Calculations on BaB₂H₂ in P-3m1, no. 164 with MACE-MPA-0 (machine-learned potential) (remark: without LO-TO splitting) yield a top optical phonon of 2446 cm⁻¹. Calculations on Ta₃HfC₄ in P4/mmm, no. 123 with PET-OMat-S (machine-learned potential) yield a bulk modulus of 290 GPa. In the lab, TiAl (tetragonal P4/mmm) shows a = 2.831, c = 4.067 Å (phase in multiphase Ta-doped Ti-Al alloy, XRD Rietveld refinement). In the lab, unstrained TiAl (γ, P4/mmm) shows a density of 3.83 g/cm³. Calculations on γ-TiAl in P4/mmm (-0.8% uniaxial strain along [110]) with PBEsol yield a lattice constant a of 2.791 Å, a lattice constant c of 4.042 Å, a density of 3.949 g/cm³, a mean distance to the nearest neighbour of 2.791 Å, a shortest distance from Ti to its first shell of neighbours of 2.791 Å and a longest distance from Ti to its first shell of neighbours of 2.832 Å. As measured, unstrained Ba2CuO2Cl (R-3m) has a volume of 24.99 Å³/atom (diffraction). With PBEsol, we obtain for Ba₂CuO₂Cl in R-3m, no. 166 (under uniaxial strain of +0.5% in the [0001] direction) a volume of 24 Å³ per atom. With PBEsol, we obtain for CoNiSn₂ in P4/mmm, no. 123 (remark: without LO-TO splitting) a top optical phonon of 187 cm⁻¹. Experiment gives ZnTe (F-43m) at ambient pressure a volume of 28.22 Å³/atom (diffraction). With LDA, we obtain for zincblende ZnTe (pressure: 1.5 GPa) a volume of 26 Å³ per atom. With EAM (force field), we obtain for NiCu₂Pt in F-43m, no. 216 (remark: without LO-TO splitting) a top optical phonon of 240 cm⁻¹. With WC, we obtain for hcp Zn in P63/mmc (remark: doubtful) a density of states within about 0.2 eV of the Fermi level of 0.176 states/eV per atom and a mean Fermi velocity of 14.61 10⁵ m/s. Experimentally, unstrained CaF2 (Fm-3m) has a band gap of 12.6 eV. With PBE0@PBE, we obtain for fluorite CaF₂ (under biaxial strain of +3% in the (001) plane) a computed band gap of 9.8 eV. When AgI (ZnS type) is measured, the formation enthalpy is -61.9 kJ/mol. Calculations on AgI in Fm-3m with PBEsol yield an energy of formation of -0.3 eV per atom. Calculations on Ta₃MoC₂ in P3m1, no. 156 with PBEsol yield a resistivity at 300 K of 17 μΩ cm. With MS2, we obtain for ordered Ge₀.₇₅Si₀.₂₅ in P-4m2, no. 115 (under uniaxial strain of +1.5% in the [001] direction) a volume of 22 Å³ per atom.